According to DFT (PBE), silicon ditelluride (1 1 0) (I-42d, No. 122) (6.7 Å film) (remark: doubtful: it includes the strain energy of another functional's geometry) has a surface energy of 0.38 J/m².
At the rev-vdW-DF2 level, ordered Sn0.75Ge0.25O2 (P2, No. 3) shows a volume of 11.7 Å³ per atom.
According to DFT (PBE), NaLaZr2O6 (Imm2) (remark: doubtful: it includes the strain energy of another functional's geometry) has an energy of formation of -3.19 eV per atom.
At the r²SCAN+rVV10 level, MoPI (P63mc, No. 186) shows a lattice constant a of 3.390 Å and a lattice constant c of 12.67 Å.
At the PET-OMAD-S+D3(BJ) (machine-learned potential) level, BiSbSeTe2 (Pm, No. 6) shows a lowest optical phonon at the zone centre (negative if imaginary) of 45.07 cm⁻¹.
According to PBE+D3(BJ), a sheet of Sb2Se2Te (R3m, No. 160) (3 layers) has a cleavage energy of 0.52 J/m².
At the DFT (PBEsol) level, TiVGe4 (1 1 0) (F222, No. 22) (8.6 Å film) (remark: doubtful: it includes the strain energy of another functional's geometry) shows a surface energy of 1.75 J/m².
According to DFT (PBE), Ga2AlAs3 (0 1 0) (Imm2, No. 44) (18.3 Å film) has a calculated band gap of 0.97 eV.
At the MACE-MPA-0 (machine-learned potential) level, ordered Ta0.25Nb0.75O2 (Pmmm, No. 47) shows a volume of 12.2 Å³ per atom.
According to EAM (force field), TiTa (0 1 0) (Cmmm, No. 65) (6.9 Å film) has a surface energy of 1.66 J/m².
According to DFT-LDA, NbPS (Immm) has a density of states within about 0.2 eV of the Fermi level of 0.618 states/eV per atom.
According to PET-MAD-S 1.6 (machine-learned potential), strontium subnitride (11-20) (R-3m, No. 166) (3.8 Å film) has a surface energy of 0.45 J/m².
At the DFT (r2SCAN) level, a (100) film of Sr4As2O (about 7 Å thick (on the ordered crystal's own axes)) shows a work function of 2.88 eV.
At the DFT (PBE) level, Ge2SiC (11-20) (R3m, No. 160) (7.1 Å film) (remark: doubtful: it includes the strain energy of another functional's geometry) shows a surface energy of 0.83 J/m².
At the DFT-LDA level, zinc-blende gallium nitride (F-43m, No. 216) shows a volume of 11.2 Å³ per atom. In experiments on GaN (P63mc), the volume is 11.52 Å³/atom (diffraction).
According to PBEsol+D3(BJ), cubic aluminum arsenide (1 1 0) (16.2 Å film) (remark: doubtful: it includes the strain energy of another functional's geometry) has a surface energy of 1.10 J/m².